Calculated properties

Al2O2Se (No. 139) by PBEsol => volume 12.3 Å3/atom
Re5As4 (I4/m) by SCAN (remark: doubtful: it includes the strain energy of another functional's geometry) => heat of formation 0.13 eV per atom
tungsten triselenide (No. 191) by r2SCAN+D3(BJ) => density 5.494 g/cc, average distance from each atom to its closest neighbor 2.455 Å, cell length a 9.505 Å, lattice parameter c 4.876 Å, shortest distance between tungsten and a neighbouring atom 2.438 Å
Sc2O2Se (No. 139) by SevenNet-0 (machine-learned potential) => volume 15.0 Å3/atom
Co2PdNi2 (No. 166) by EAM (force field) => shear modulus (VRH average) 63.78 GPa, Hill Young's modulus E_H 170.2 GPa, C11 273.6 GPa, C12 126.7 GPa, C13 110.5 GPa, C33 301.8 GPa
GaAl2B2N5 (No. 160), R3m order with 12% unlike pairs by HSEsol => theoretical band gap E_g 3.56 eV
ScInN2 (Pm) by PBEsol => heat of formation -0.94 eV per atom
Li3Mn4FeO8 (No. 2) by r²SCAN => maximum spin magnetic moment on a single atom 4.280 μ_B
Mg2STe (P3m1), -2% biaxial strain in the (11-20) plane by PBEsol => ε_⊥ (normal to the (11-20) plane) 2.277 %
HfZr2TiSi4 (No. 6) by PBE => cell length a 5.238 Å, unit cell dimension b 3.761 Å, lattice parameter c 6.881 Å, density 6.384 g/cc, average distance from each atom to its closest neighbor 2.574 Å, cell angle beta (conventional cell) 90.47 degrees
zinc-blende niobium(III) nitride by PET-MAD-S 1.6 (machine-learned potential) => volume 13.4 Å3/atom; vs experimental value: NbN (Fm-3m): volume = 10.50 Å³/atom (diffraction)
bcc indium metal by PBEsol => volume 25.8 Å3/atom; vs experimental value: In (I4/mmm): volume = 26.02 Å³/atom (diffraction)
Cu4Co3Ni (No. 123) by EAM (force field) => shear modulus (VRH average) 65.09 GPa, Hill Young's modulus E_H 170.1 GPa, C11 265.2 GPa, C12 60.85 GPa, C13 121.1 GPa, C33 185.8 GPa
Mo2SSe3 (No. 164) by HSE06 => theoretical band gap E_g 0.94 eV
FeCu (No. 141) by vdW-DF-cx => density of states within about 0.2 eV of the Fermi energy 0.896 states/eV per atom, ⟨v_F⟩ 3.092 10⁵ m/s, spin polarization near the Fermi level -57.18 %, maximum spin magnetic moment on a single atom 2.453 μ_B; vs experimental value: Fe0.5Cu0.5 (alloy, Fm-3m): ordered moment = 2.35 μB (for Fe, low-temperature saturation magnetization)
disodium telluride (No. 194) by r²SCAN => volume 27.8 Å3/atom; vs experimental value: Na2Te (Fm-3m): volume = 32.60 Å³/atom (diffraction)
Ca2LaTaO6 (I4/m) by MACE-MPA-0 (machine-learned potential) => lowest zone-center optical phonon frequency (negative if imaginary) -191.7 cm^-1
IrBi3 (No. 204) by PBEsol => compression modulus 86 GPa
MgCuW2O8 (P2) by CHGNet 0.3.0 (machine-learned potential) => volume 11.4 Å3/atom
Ga3AlAsP2Sb (No. 6) by PBEsol => density 4.524 g/cc, average distance from each atom to its closest neighbor 2.404 Å
Co2PtPdSi2 (No. 115), +3% uniaxial strain along [001] by PBE => density of states within about 0.2 eV of the Fermi energy 0.540 states/eV per atom, strain energy E_s 9.156 meV atom⁻¹, uniaxial stress σ (positive in tension) 7.032 GPa
BaCaCr2O6 (No. 123) by MACE-MPA-0 (machine-learned potential) (remark: not the ground state) => shear modulus (VRH average) 64.71 GPa, Hill Young's modulus E_H 168.4 GPa, C11 207.8 GPa, C12 118.8 GPa, C13 100.7 GPa, C33 214.4 GPa
zirconium titanate (No. 8), +1.6% uniaxial strain along [010] by PBEsol => theoretical band gap E_g 3.07 eV; vs experimental value: unstrained ZrTiO4 (alloy, Pbcn): band gap = 3.65 eV (diffuse reflectance at room temperature)
K2TeBr6 (P4/mnc) by PBE+D3(BJ) (remark: doubtful) => harmonic mean of the directional hole effective masses 1.443 m₀